Compound, Symmetry, System, observed, Theory, Remark, Result
orthorhombic AgAl, Cmmm, -, -, RPBE, -, electronic density of states near the Fermi level (within about 0.2 eV) 0.265 states/eV per atom; Fermi-surface average of vF 10.49 10⁵ m/s
hausmannite (Mn3O4), -, +1% biaxial strain in the (100) plane, "unstrained Mn3O4 (hausmannite, I41/amd): ordered moment = 3.78 μB (for Mn, 29 K, tetrahedral A site)", hybrid DFT (HSE06), not the ground state, maximum site-projected spin moment 4.018 μ_B
cubic Cs3ScI6, Fm-3m, -, -, hybrid DFT (HSE06), -, calculated minimum direct energy gap 3.691 eV
W2S3Te, Pmc21, -, -, r2SCAN+rVV10, -, directionally averaged hole effective mass (harmonic mean) 0.796 m_e
orthorhombic SnGe2CO8, Cmm2, -, -, DFT (PBEsol), -, atomic volume 9.7 A^3/atom
monoclinic InGaAl2N4, Pm, +2.4% biaxial strain in the (010) plane, -, HSE06@PBE, -, calculated bandgap 2.46 eV
rhombohedral SrAl2HfO6, R32, at 1.5 GPa, -, DFT (PBE), -, atomic volume 10.4 A^3/atom
WZ InAs, -, -, InAs (F-43m): volume = 27.79 Å³/atom (diffraction), r2SCAN+D3(BJ), -, atomic volume 28.1 A^3/atom
InGaS2, P4/mmm, -, -, DFT (r2SCAN), -, atomic volume 20.3 A^3/atom
orthorhombic TiWSi4, Amm2, +2% uniaxial strain along [100], -, DFT (PBEsol), -, unit-cell edge length a 3.951 angstrom; b-axis length 3.319 angstrom; unit cell dimension c 12.69 angstrom; D_calc 6.866 g/cm3; nearest-neighbor distance averaged over all atoms 2.569 angstrom; shortest Ti nearest-neighbour distance 2.629 angstrom
NiAs-type PtBi, -, -, volume = 22.13 Å³/atom (diffraction), DFT (PBE), -, atomic volume 23.7 A^3/atom
orthorhombic PdAg3, Pnnm, -, -, PET-OMat-S (machine-learned potential), -, formation energy -0.05 eV/atom
monoclinic Au4N3Cl3, C2, +2% uniaxial strain along [010], -, DFT (PBEsol), -, atomic volume 18.8 A^3/atom
In6MoO12, R-3, -, -, HSE06@PBE, -, calculated bandgap 3.67 eV
orthorhombic ZrTi2VSi4, Pmmm, -, -, DFT (PBE), -, electronic density of states near the Fermi level (within about 0.2 eV) 0.568 states/eV per atom
tetragonal LiInO2, P4/mmm, -, -, SevenNet-l3i5 (machine-learned potential), without LO-TO splitting, maximum zone-center phonon frequency (no LO-TO splitting) 665 cm⁻¹
trigonal VMoCl6, P-31m, -, -, rVV10, -, D_calc 3.164 g/cm3; nearest-neighbor distance averaged over all atoms 2.409 angstrom; unit-cell edge length a 6.109 angstrom; unit cell dimension c 5.839 angstrom; average nearest-neighbor distance at the 2-coordinate Cl site 2.422 angstrom
trigonal ordered In0.5Al0.5N, P3m1, -, -, DFT-LDA, -, unit-cell edge length a 3.285 angstrom; unit cell dimension c 10.77 angstrom; D_calc 5.604 g/cm3; nearest-neighbor distance averaged over all atoms 1.955 angstrom
monoclinic Ti3Ni3Al2, Pm, -1% uniaxial strain along [001], -, DFT (PBEsol), -, calculated bandgap 0.00 eV
Cu2InAlSe4, P-3m1, -, -, DFT (PBEsol), -, directionally averaged hole effective mass (harmonic mean) 0.605 m_e
trigonal GaAlNP, P3m1, -, -, PBE+D3(BJ), -, lowest ω_opt(Γ) (< 0 if imaginary) 73.71 cm⁻¹
La3FeAl2O9, P4/mmm, at 12 GPa, -, DFT (r2SCAN), -, electronic density of states near the Fermi level (within about 0.4 eV) 0.158 states/eV per atom; near-EF spin polarization -56.74 %
monoclinic GeSi2N4, P21/m, +2% biaxial strain in the (001) plane, -, GFN1-xTB (tight binding), -, atomic volume 12.1 A^3/atom
orthorhombic ordered Hf0.5Ti0.5C, Pmmn, -, -, DFT (PBEsol), -, D_calc 9.348 g/cm3; nearest-neighbor distance averaged over all atoms 2.194 angstrom; unit-cell edge length a 3.154 angstrom; b-axis length 4.477 angstrom; unit cell dimension c 6.299 angstrom; average nearest-neighbor distance at the 9-coordinate C site 2.519 angstrom